Calculated properties

Compound & Space group & Functional & Bulk elastic modulus [GPa] & lab value \\
\hline
Ti3Hg2C2 & #166 & DFT-r2SCAN & 136 & - \\
Ag4Zn3 & I4/mmm & DFT-r2SCAN & 104 & - \\
RuW2Se4 & #2 & r²SCAN+rVV10 & 57 & - \\
Y6MoO12 & R-3 & DFT-r2SCAN & 155 & - \\
ZrGa2Ge & #63 & DFT-r2SCAN & 107 & - \\
K2Na4Sr12O15 & #139 & r²SCAN+rVV10 & 73 & - \\
Y2Bi12HfOsO24 & #148 & DFT-r2SCAN & 63 & - \\
Ni(VO)2(PO4)2 & #14 & r²SCAN+U & 109 & - \\
Fe9Si12B3O40NH8 & P1 & r²SCAN+U+rVV10 & 40 & - \\
LiRhCdSn & #186 & r²SCAN+rVV10 & 94 & - \\
B2S2O9 & #5 & r²SCAN+rVV10 & 42 & - \\
Ti7V2Sn2C8 & #164 & DFT-r2SCAN & 194 & - \\
Cs2AgBr3 & #62 & r²SCAN+rVV10 & 16 & - \\
Rb2SrB3CN2 & #5 & r²SCAN+rVV10 & 40 & - \\
Cs2Ru8Ir4Al7Ge3Si2 & #139 & r²SCAN+rVV10 & 71 & - \\
SrLaCo2N2 & #134 & DFT-r2SCAN & 113 & - \\
B20 MnGe & - & DFT-r2SCAN & 78 & bulk modulus 106 GPa (cubic B20, powder, neutron diffraction under pressure) \\
TeSe & #152 & r²SCAN+rVV10 & 22 & - \\
InHf3S6 & #148 & r²SCAN+rVV10 & 33 & - \\
2H-TaS2 & P63/mmc & r²SCAN+rVV10 & 54 & - \\
TiTa2C3 & #71 & DFT-r2SCAN & 315 & - \\
Ti3Al2Bi & #129 & DFT-r2SCAN & 53 & - \\
Sr3AlHfTaO9 & P3m1 & DFT-r2SCAN & 179 & - \\
W2ReGa & #129 & DFT-r2SCAN & 277 & - \\
Mg3NiTi4O12 & #148 & DFT-r2SCAN & 184 & - \\
Li4CaIn2GeTe4S4 & #111 & DFT-r2SCAN & 32 & - \\
Hf2Ni8ZnP & Pmmm & DFT-PBEsol & 203 & - \\
SrLaPrCo2ThO8 & #99 & r²SCAN+U & 142 & - \\
RbAgTe & #51 & DFT-r2SCAN & 15 & - \\
PdCu5Au6 & #123 & DFT-r2SCAN & 158 & - \\
AcNb3O9 & #19 & DFT-r2SCAN & 167 & - \\
Ge17Se2 & #166 & r²SCAN+rVV10 & 70 & - \\